Simulation summary

crystal  symmetry  theory  incompressibility [GPa]  experiment
A15 Nb3Sb  -  PET-OMAD-S (machine-learned potential)  166  -
Cd2K2STe2  C2/m  PET-OMAD-S (machine-learned potential)  19  -
LaAg2Al2  I4/mmm  DFT (PBEsol)  84  -
In2MgO6Si  R-3  DFT (PBEsol)  153  -
Pt3Pd3Ag3AlIn2  Cmm2  PET-OMat-S (machine-learned potential)  131  -
Ag2Ge2ScY  P3m1  HSE06 hybrid DFT  90  -
Si4Ti2WZr  Pm  PET-OMAD-S (machine-learned potential)  161  -
NbTa2  Fd-3m  DFT (PBEsol)  196  -
NbNi2  Cmcm  DFT (PBEsol)  217  -
Ga5PAs4  I-4  HISS  83  -
K3RbS4Tl4  P3m1  DFT (PBEsol)  18  -
KN3  R-3m  PET-OMat-S+D3(BJ) (machine-learned potential)  19  KN3 (I4/mcm): bulk modulus 18.6 GPa (powder, X-ray equation of state)
Br4Ca2Cl2KNa  Amm2  DFT (PBEsol)  21  -
Mo2NiRu  P4/mmm  DFT (PBEsol)  286  -
ordered Cd0.8Mg0.2Te  R3m  DFT (PBEsol)  40  -
Cd6SSe2Te3  P3m1  PET-OMAD-S (machine-learned potential)  45  -